DFT results

At the PET-OMAD-S (machine-learned potential) level, Al2InP3 in P6322 (-2.4% biaxial strain in the (10-10) plane) shows a lowest optical phonon frequency at Γ (imaginary shown as negative) of 60.32 cm⁻¹.

At the DFT-r2SCAN level, Zr4AlAsN2 in P-6m2 shows an E_form of -1.35 eV/atom.

According to DFT-r2SCAN, VWAl in Cmcm has a V/N of 14.5 A^3/atom.

According to DFT (LDA), Hf2SnSSe5 in P3m1 has a V/N of 23.5 A^3/atom.

According to DFT-PBEsol, GaAlBP3 in P3m1 (at 4 GPa) (remark: without LO-TO splitting) has a highest-frequency Γ mode without LO–TO splitting of 724 cm⁻¹.

At the vdW-DF-cx level, TiPd2O6 in P-31m (remark: doubtful) shows a hole eff. mass (directional harmonic avg.) of 1.047 m0.

According to DFT-PBEsol, CaC4O4 in I41/amd (remark: without LO-TO splitting) has a highest-frequency Γ mode without LO–TO splitting of 2232 cm⁻¹.

At the DFT-PBEsol level, Pd5In in P-6m2 (at the lattice parameters of Ag5In) shows a D(E) averaged from about 0.2 eV below to about 0.2 eV above EF of 1.790 states/eV per atom, an isotropically averaged Drude plasma energy of 3.995 eV, a basal-plane Drude plasma energy ħω_p of 4.278 eV, a c-axis unscreened plasma energy of 3.357 eV, an orientation-averaged ρλ product of 9.497 10⁻¹⁶ Ω m² and a (ρλ)_ab of 7.949 10⁻¹⁶ Ω m².

At the GFN1-xTB (tight binding) level, r-BN (remark: without LO-TO splitting) shows a highest-frequency Γ mode without LO–TO splitting of 1255 cm⁻¹. Experiment gives it a highest zone-centre phonon of 1366 cm⁻¹ (rhombohedral, ABC stacking, powder, Raman spectroscopy).

At the DFT-HSE06 level, Mo3Cu in P2/m shows a K0 of 244 GPa.

At the DFT-HSE06 level, K3AlP2 in Ibam (+1.6% biaxial strain in the (001) plane) shows a calculated minimum direct energy gap of 1.468 eV.

At the revTPSS level, HfFeIrTl in F-43m shows a V/N of 16.1 A^3/atom.

According to SevenNet-0 (machine-learned potential), Ta2WSi6 in C222 has an E_form of -0.45 eV/atom.

According to DFT-r2SCAN, AuSnBi in P3m1 (remark: without LO-TO splitting) has a highest-frequency Γ mode without LO–TO splitting of 131 cm⁻¹.

At the DFT-PBEsol level, Sc4PAsBi2 in P2/m (1.5 GPa) shows a D(E) averaged from about 0.2 eV below to about 0.2 eV above EF of 0.385 states/eV per atom.

According to DFT-r2SCAN, monoclinic ZnWO4 (+1.2% axial strain in the [001] direction) has a V/N of 11.0 A^3/atom. In experiments on unstrained ZnWO4 (P2/c), the volume is 11.07 Å³/atom (293 K, diffraction).